Calculated properties

According to HSE06+D3, CuAu-I In₀.₅Al₀.₅As has a calculated minimum direct band gap of 1.74 eV, a calculated band gap including spin-orbit coupling of 1.62 eV, a calculated density of 4.94 g/cm^3 and an E_hull (compound itself excluded from the hull) of 13 meV atom⁻¹. At the HSE06 hybrid DFT level, VTl₂F₄ (I4/mmm) shows a calculated minimum direct band gap of 1.55 eV. At the HSE06 hybrid DFT level, Cd₂K₃SbO₆ (C2/m) shows a calculated minimum direct band gap of 3.49 eV and a calculated band gap including spin-orbit coupling of 3.32 eV. At the PBE0 level, calcium orthostannate (Pbam) shows a calculated minimum direct band gap of 5.33 eV, a calculated band gap including spin-orbit coupling of 5.27 eV, a calculated density of 4.80 g/cm^3 and an E_hull (compound itself excluded from the hull) of -25 meV atom⁻¹. When it is measured, the band gap is 5.05 eV. At the B3LYP level, calcium azide (Fddd) shows a calculated minimum direct band gap of 5.07 eV and a calculated density of 2.14 g/cm^3. When it is measured, the density is 2.2 g/cm³. At the r²SCANh level, BiLaCaSrO₆ (Pc) shows a calculated minimum direct band gap of 4.13 eV, a calculated band gap including spin-orbit coupling of 3.92 eV, a calculated density of 6.42 g/cm^3 and an E_hull (compound itself excluded from the hull) of -25 meV atom⁻¹. According to HSE06 hybrid DFT, SrLaZnRuO6 (P21) has a calculated minimum direct band gap of 2.74 eV. At the HSE06 hybrid DFT level, stannite CdCu₂SiTe₄ (I4̄2m) shows a calculated minimum direct band gap of 1.32 eV, a calculated density of 5.72 g/cm^3 and an E_hull (compound itself excluded from the hull) of -12 meV atom⁻¹. Experiment gives CdCu2SiTe4 (I-42m) a density of 5.86 g/cm³ (stannite, 300 K, X-ray). At the HSE06 hybrid DFT level, AsSe₂ (C2) shows a calculated minimum direct band gap of 2.18 eV. According to r²SCANh, beta-antimony trioxide has a calculated minimum direct band gap of 3.26 eV, a calculated band gap including spin-orbit coupling of 3.25 eV, a calculated density of 5.67 g/cm^3 and an E_hull (compound itself excluded from the hull) of 8 meV atom⁻¹. Measurements on it find an optical gap of 3.3 eV (orthorhombic), an optical gap of 3.32 eV (taking the transition as direct, at an unstated temperature, by diffuse reflectance, on a powder) and a density of 5.7 g/cm³ (orthorhombic, approximate). At the r²SCANh level, SnHf₃O₈ (P1) shows a calculated minimum direct band gap of 5.25 eV, a calculated density of 9.34 g/cm^3 and an E_hull (compound itself excluded from the hull) of 35 meV atom⁻¹. According to HSE06 hybrid DFT, Ti₃PbO₇ (P2₁/m) has a calculated minimum direct band gap of 3.79 eV, a calculated band gap including spin-orbit coupling of 3.42 eV, a calculated density of 5.77 g/cm^3 and an E_hull (compound itself excluded from the hull) of -3 meV atom⁻¹. Measurements on it find a density of 5790 kg/m³ (monoclinic). At the HSE06 hybrid DFT level, Mg3Si4O10(O2) (Cc) shows a calculated minimum direct band gap of 5.54 eV. According to HSE06 hybrid DFT, ZnMg₂As₂ (P3m1) has a calculated minimum direct band gap of 1.43 eV. At the HSE06 hybrid DFT level, Ti₃Y₂O₉ (Pnma) shows a calculated minimum direct band gap of 3.93 eV. At the HSE06 hybrid DFT level, BiAl₂As (I4̄2d) shows a calculated minimum direct band gap of 1.40 eV.